PBE predicts that monoclinic LaBrCl2 [Pm] (+3% axial strain along [100] at fixed cross-section) has an energy relative to the unstrained structure of 3.116 meV/atom and a σ_uniaxial (tensile > 0) of 1.100 GPa.
PBE gives alpha-MoSi2 [I4/mmm] (-2.4% uniaxial strain along [001]) a lowest Γ-point phonon frequency excluding acoustic modes (imaginary reported as negative) of 268.1 1/cm.
PBE predicts that cubic PbSrHfTiO6 [F-43m] has an average volume per atom of 13.3 Å3/atom.
RPBE predicts that B1 InN (biaxial ε∥ = +1.6%, (001) plane) has a lowest Γ-point phonon frequency excluding acoustic modes (imaginary reported as negative) of 163.0 1/cm.
When unstrained LiLa2RuO6 (P21/c) is measured, the ordered moment is 2.2 μB (for Ru, give or take 0.2, by neutron diffraction). PBE+rVV10L predicts that double perovskite LiLa2RuO6 (-2.25% biaxial strain parallel to (010), zero out-of-plane strain) has a maximum local spin moment of 1.887 μ_B.
PW91 gives Ag a DOS within ~0.2 eV of EF of 0.262 states/eV per atom and a Fermi-surface average of vF of 14.26 10⁵ m/s.
HSE06@PBE predicts that an ultrathin sheet of LaYGeI2 (+1.5% equibiaxial in-plane strain) (remark: doubtful) has an ionization potential of 5.04 eV.
In the lab, SiC (P3m1) at ambient pressure shows a volume of 10.35 Å³/atom (diffraction). CHGNet 0.3.0 (machine-learned potential) predicts that 14H-SiC [P3m1] (at p = 5 GPa) has an average volume per atom of 10.2 Å3/atom.
PBE gives tetragonal LiGaO2 [P4/mmm] an E_form of -1.78 eV/atom.
When K2AgAs (C2221) is measured, the volume is 29.86 Å³/atom (diffraction). PBEsol gives hexagonal K2AgAs [P63/mmc] an average volume per atom of 28.0 Å3/atom.
PBE gives orthorhombic NaO [Immm] (-3.6% biaxial strain parallel to (010), zero out-of-plane strain) a lowest Γ-point phonon frequency excluding acoustic modes (imaginary reported as negative) of 214.1 1/cm, an average high-frequency dielectric constant of 2.394 and a static refractive index n(0) averaged over directions of 1.547.
HSE06@PBE predicts that orthorhombic AgH2AlCO5 [Imma] has a calculated lowest direct band-gap energy E_dir of 4.667 eV.
PBE+rVV10L gives tetragonal Cu6PtNi [P4/mmm] an average volume per atom of 12.2 Å3/atom.
Experiment gives CuGaS2 (chalcopyrite, I-42d) a band gap of 2.43 eV. HSEsol gives orthorhombic CuGaS2 [Amm2] a calculated bandgap of 0.26 eV.
SevenNet-l3i5 (machine-learned potential) predicts that cubic MgZnGa4O8 [F-43m] (biaxial ε∥ = +1.2%, (110) plane) has an average volume per atom of 11.0 Å3/atom.
HSE06@PBE gives monoclinic In2GaAlN4 [Cm] a calculated lowest direct band-gap energy E_dir of 1.801 eV.
Stillinger-Weber (force field) gives orthorhombic CdHg3S2Te2 [Cmm2] an average volume per atom of 29.1 Å3/atom.
WC predicts that monoclinic Ga3PAs2 [Cm] (Imm2 ordering) (remark: doubtful: it includes the strain energy of another functional's geometry) has an energy relative to the Cm ordering of -2.033 meV/atom.
r2SCAN predicts that an ultrathin sheet of ScTeCl (remark: doubtful) has an average distance from the Sc site to its first coordination shell of 2.260 angstrom.
r2SCAN predicts that rhombohedral HfSiC2 [R3m] has an average volume per atom of 13.1 Å3/atom.
AM05 predicts that hexagonal LiCaP [P-62m] (remark: without LO-TO splitting) has a highest Γ-point phonon frequency of 397 1/cm.
PBEsol predicts that monoclinic Ca4GeN4 [P21/c] (biaxial ε∥ = -1.5%, (010) plane) has a calculated bandgap of 1.49 eV.
PET-OMat-S (machine-learned potential) gives rhombohedral TiBiSc2O6 [R3] a lowest Γ-point phonon frequency excluding acoustic modes (imaginary reported as negative) of 80.90 1/cm.
PBE predicts that monoclinic PdNi3Si4 [Pm] has an average volume per atom of 13.0 Å3/atom.
MACE-MPA-0 (machine-learned potential) predicts that an ultrathin sheet of VSeTe (using the MoSeTe cell parameters) has a lowest Γ-point phonon frequency excluding acoustic modes (imaginary reported as negative) of 95.61 1/cm.
PBE+D3(BJ) gives Ga4TeSeS2 [P3m1] (remark: without LO-TO splitting) a highest Γ-point phonon frequency of 325 1/cm.
mBJ gives rhombohedral HfSi5N8 [R-3m] a mh* (harmonic average over directions) of 0.726 m₀.
PBEsol predicts that rhombohedral MgZn4S4Se [R3m] (+4.5% axial strain in the [0001] direction) (remark: doubtful: the cell isn't fully relaxed) has a mh* (harmonic average over directions) of 0.489 m₀, an energy relative to the unstrained structure of 14.40 meV/atom and a σ_uniaxial (tensile > 0) of 4.925 GPa.
When unstrained LaN (cubic, Fm-3m) is measured, the density is 6.85 g/cm³ (theoretical (fully dense) density). PBEsol predicts that rock-salt LaN [Fm-3m] (-2.4% uniaxial strain along [001]) has a volumetric mass density of 7.095 g/cc, a mean nearest-neighbor separation of 2.561 angstrom, a minimum distance from N to its nearest neighbors of 2.561 angstrom, a maximum first-shell N–neighbour separation r_max of 2.643 angstrom and an average transverse strain of 0.732 %.
rigid-ion Morse (force field) predicts that orthorhombic TiSiO4 [Cmmm] (biaxial ε∥ = +0.8%, (010) plane) has an average volume per atom of 9.5 Å3/atom.
PBE gives orthorhombic Lu3Mn2Pb2Ge [Cmcm] a net spin moment of 0.00 μB/atom.
LDA predicts that trigonal ScGe2SbTe5 [P3m1] has an average volume per atom of 27.8 Å3/atom.